- orthorhombic Pb3HfZr2O9 [Cmmm]: SCAN calculated band gap 2.70 eV
- rhombohedral ordered Mg0.2Zn0.8S [R3m], +2% (0001) biaxial strain: PBE calculated band gap 2.17 eV
- PbCdS2 [I4/mcm], at 4.5 GPa: PW91 calculated band gap 0.00 eV
- triclinic CuMnO2 [P-1], at p = 3 GPa: r2SCANh calculated band gap 1.70 eV
- Hf5SnN6 [C2/m], +2.4% biaxial strain in the (010) plane: PBEsol calculated band gap 0.00 eV
- rhombohedral CdSnPAs [R3m], -1.6% axial strain in the [0001] direction: PBEsol calculated band gap 0.00 eV
- tetragonal GaGeTaO6 [P42nm], at p = 7.5 GPa: HSE06@PBE calculated band gap 4.10 eV
- rhombohedral Ag3SBr [R32]: HSE06 calculated band gap 1.14 eV; vs experiment: Ag3SBr (cubic anti-perovskite, Pm-3m): band gap 0.97 eV (film, photothermal deflection spectroscopy)